{"formula": "orthorhombic C6H5I2N", "sg": "No. 19", "case": "(010) in-plane biaxial strain of +2%", "xc": "HSEsol+SOC", "theoretical smallest direct gap [eV]": 3.749}
{"formula": "AgAlZrSe4", "sg": "I-4", "xc": "HSE", "theoretical smallest direct gap [eV]": 2.795, "hole effective mass mh* harmonically averaged over directions [m0]": 1.200}
{"formula": "tetragonal Li2BaNb2O7", "sg": "No. 139", "xc": "HSE", "theoretical smallest direct gap [eV]": 3.374}
{"formula": "ZnCdVN3", "sg": "Cm", "xc": "r²SCAN", "theoretical smallest direct gap [eV]": 1.621}
{"formula": "ordered cubic perovskite Pb2InNbO6", "xc": "DD-r²SCANH", "theoretical smallest direct gap [eV]": 4.012}
{"formula": "La2ScLuO6", "sg": "Pm", "case": "on the lattice of La2YLuO6", "xc": "HSE", "theoretical smallest direct gap [eV]": 5.595}
{"formula": "monoclinic SnC2O4", "sg": "No. 15", "case": "-1.5% equibiaxial strain in (001), other strain components zero", "xc": "r²SCAN+rVV10", "theoretical smallest direct gap [eV]": 2.706}
{"formula": "monoclinic RbNaZnTe2", "sg": "No. 15", "xc": "mBJ", "theoretical smallest direct gap [eV]": 3.246}
{"formula": "tetragonal BaMoO4", "case": "(001) in-plane biaxial strain of +3%", "xc": "HSE", "theoretical smallest direct gap [eV]": 5.663, "energy relative to the unstrained structure [meV per atom]": 8.108, "average in-plane stress (σxx + σyy)/2 (tensile > 0) [GPa]": 2.577, "lab value": "unstrained BaMoO4 (scheelite, I41/a): optical gap 4.3 eV (powder, solid-state synthesis at 900 C, crystallite size 154 nm, UV-Vis absorption)"}
{"formula": "Zn4S2SeTe", "sg": "Pm", "case": "-2.4% biaxial strain in the (001) plane, other dimensions held", "xc": "HSE", "theoretical smallest direct gap [eV]": 1.692, "hole effective mass mh* harmonically averaged over directions [m0]": 0.335, "energy relative to the unstrained structure [meV per atom]": 12.80, "average in-plane stress (σxx + σyy)/2 (tensile > 0) [GPa]": -3.927}
{"formula": "monoclinic Al4NP2As", "sg": "No. 6", "xc": "r²SCANh", "theoretical smallest direct gap [eV]": 0.590}
{"formula": "trigonal Cs2NiTeO6", "sg": "No. 164", "case": "P = 16 GPa", "xc": "HSE", "theoretical smallest direct gap [eV]": 3.369}
{"formula": "tetragonal Sr2TiPtO6", "sg": "No. 87", "xc": "HSE", "theoretical smallest direct gap [eV]": 2.626}
{"formula": "orthorhombic MgZn4S3Se2", "sg": "No. 44", "xc": "HSE", "theoretical smallest direct gap [eV]": 2.954}
{"formula": "triclinic C6H9N5Pd", "sg": "No. 2", "xc": "DD-r²SCANH", "theoretical smallest direct gap [eV]": 6.589}
{"formula": "tetragonal Ga8P7Sb", "sg": "No. 121", "case": "(001) in-plane biaxial strain of +0.8%", "xc": "HSE", "theoretical smallest direct gap [eV]": 1.900}
{"formula": "monoclinic In6S7", "sg": "No. 11", "case": "(001) in-plane biaxial strain of +0.75%", "xc": "HSE", "theoretical smallest direct gap [eV]": 0.871, "lab value": "unstrained In6S7 (P21/m): band gap 0.75 eV (intrinsic dark conductivity)"}
{"formula": "Ge2SeTe", "sg": "Pmn21", "xc": "B1WC", "theoretical smallest direct gap [eV]": 1.135}
{"formula": "rhombohedral Bi3SbS2Te4", "sg": "No. 160", "xc": "MGGAC", "theoretical smallest direct gap [eV]": 1.212}
{"formula": "tetragonal Be4ZnTe5", "sg": "No. 119", "xc": "GGA-PBEsol", "theoretical smallest direct gap [eV]": 1.760}
{"formula": "rhombohedral La2SnCl2", "sg": "No. 166", "xc": "CAM-B3LYP", "theoretical smallest direct gap [eV]": 3.677}
{"formula": "tetragonal Pb2ZnGe2O7", "sg": "No. 113", "case": "P = 6 GPa", "xc": "mBJ", "theoretical smallest direct gap [eV]": 3.443}
{"formula": "Sn3Br4I2", "sg": "P-3m1", "case": "-2% biaxial strain in the (0001) plane", "xc": "HSE", "theoretical smallest direct gap [eV]": 2.625}
{"formula": "rhombohedral ZrTiSe2H2Br2", "sg": "No. 160", "case": "(0001) in-plane biaxial strain of -0.75%", "xc": "GW (G0W0 from r²SCAN)", "theoretical smallest direct gap [eV]": 2.570}